Within r2SCAN, iridium beryllium silicide (Ir2BeSi) (space group P4/mmm, #123) is found to have a formation energy of -0.62 eV atom⁻¹.
lanthanum osmium oxide (La3Os2O10) (space group C2/m, #12) was studied in r2SCAN, where its maximum local magnetic moment equals 0.53 μ_B, its μ_0M_s equals 0.00 T, its Fermi-level spin polarization magnitude equals 0.0 % and its energy change from FM to the most stable non-FM ordering equals -10 meV per magnetic atom.
hafnium chloride (HfCl2) (space group Pnma, #62) was studied in HSE06, where its calculated energy gap equals 1.32 eV.
Within HSE06, Cs2ThCl6 (space group Fm-3m) is found to have a calculated energy gap of 6.49 eV.
Within PBEsol+U+V, strontium cadmium osmium oxide (SrCdOsO5) (space group C2/c, #15) (element: Os) is found to have an average linear-response Hubbard U of 4.76 eV, a metal–ligand Hubbard ⟨V⟩ (LR) of 1.26 eV and a d-state share of the valence band edge calculated with PBEsol+U+V of 28 %.
AgBiO2 (space group C2/m) was studied in r2SCAN, where its calculated energy gap equals 1.79 eV.
cobalt manganese oxide (Co3Mn4O8) (space group R-3m, #166) was studied in r²SCAN+U, where its volume per atom equals 10.7 Å³/atom.
Within PBE, cristobalite-like BAsO4 is found to have a modulus of rigidity (G) of 43 GPa and a modulus of elasticity in tension of 102 GPa.
Within r²SCAN+U+rVV10, V3SeBr7 (space group Cm) is found to have a formation energy of -0.98 eV atom⁻¹.
manganese iron niobium oxide (Mn2FeNbO6) (space group R3, #146) was studied in r²SCAN+U, where its net spin moment equals 0.50 μ_B/atom.
LiBe2BO4 (space group I-42m, #121) was studied in r2SCAN, where its formation energy equals -2.73 eV atom⁻¹.
K4CuF6 (space group I4/mmm) was studied in HSE06, where its maximum local magnetic moment equals 0.84 μ_B and its μ_0M_s equals 0.06 T.
intermetallic LaMgPd (space group P-62m, #189) was studied in r²SCAN+rVV10, where its volume per atom equals 23.7 Å³/atom.
LiMnSiO4 (space group Cmcm, #63) was studied in r²SCAN+U, where its volume per atom equals 9.8 Å³/atom.
Ba(OH)2·2H2O (space group Cm) was studied in r²SCAN+rVV10, where its volume per atom equals 9.4 Å³/atom.
Within r²SCAN+rVV10, K2Os3O8 (space group C2/m) is found to have a formation energy of -1.31 eV atom⁻¹.
Within r2SCAN, TlAsF6 (space group R-3) is found to have a net spin moment of 0.00 μ_B/atom.
Within r2SCAN, delafossite CuAlO2 (space group R-3m, #166) is found to have a D_calc of 5.14 g cm⁻³, a formation energy with respect to competing phases of -29 meV atom⁻¹ and a cohesive energy (E_coh) of 5.58 eV atom⁻¹. Measurements on it find a density of 5.06 g/cm³ (delafossite).
Within r²SCAN+U, lead vanadium oxide (Pb3VO5) (space group Cmcm, #63) (remark: the magnetic order is undecided) is found to have a net spin moment of 0.11 μ_B/atom.
K2Cr3SbO8 (space group P21/c, #14) was studied in r²SCAN+U, where its D_calc equals 4.07 g cm⁻³ and its formation energy with respect to competing phases equals 7 meV atom⁻¹.
magnesium gold antimonide (MgAu7Sb) (space group Amm2, #38) was studied in r²SCAN+rVV10, where its net spin moment equals 0.00 μ_B/atom.
AlB3O6 (space group P21, #4) was studied in HSE06, where its calculated energy gap equals 8.42 eV.
Within r2SCAN, SrPd3Si2 (space group Imma) is found to have a net spin moment of 0.00 μ_B/atom.
Within r2SCAN, lanthanum nickel manganese oxide (La2NiMn5O12) (space group Immm, #71) is found to have a net spin moment of 0.85 μ_B/atom.
Ba3Fe2PoO5 (space group P4/mmm) was studied in r2SCAN, where its D_calc equals 6.72 g cm⁻³, its cohesive energy (E_coh) equals 5.11 eV atom⁻¹ and its N(EF) equals 0.33 per eV per atom.
Within r²SCAN+U, manganese oxide (MnO) (space group P63/mmc, #194) is found to have a volume per atom of 11.0 Å³/atom. When MnO (Fm-3m) is measured, the volume is 10.98 Å³/atom (diffraction).
rubidium platinum selenide (Rb2Pt3Se4) (space group Fmmm, #69) was studied in r²SCAN+rVV10, where its D_calc equals 7.41 g cm⁻³, its formation energy with respect to competing phases equals 14 meV atom⁻¹ and its cohesive energy (E_coh) equals 4.19 eV atom⁻¹.
intermetallic Ca2PdPt2Be (space group P21/m, #11) was studied in r2SCAN, where its formation energy equals -0.76 eV atom⁻¹.
Within r2SCAN, intermetallic Ca2In3 (space group P4/mbm, #127) is found to have a net spin moment of 0.00 μ_B/atom.
gold titanium sulfide (AuTiS2) (space group R-3m, #166) was studied in r2SCAN, where its volume per atom equals 18.9 Å³/atom.
intermetallic TiMo (space group Pm-3m, #221) was studied in r2SCAN, where its net spin moment equals 0.00 μ_B/atom.
Within the Hubbard-I limit (on PBEsol, with multiplets scaled to measurement), sodium europium titanium oxide (Na2Eu2Ti3O10) (space group I4/mmm, #139) is found to have an ECT (VB → 4f) of 2.1 eV and a valency of the lanthanide ion within Hubbard-I of 3.